Computed values

h-magnesium oxide (under 12 GPa pressure) was studied in LDA, where its mean atomic volume equals 10.0 Å³/atom. When MgO (Fm-3m) at ambient pressure is measured, the volume is 9.35 Å³/atom (300 K, diffraction).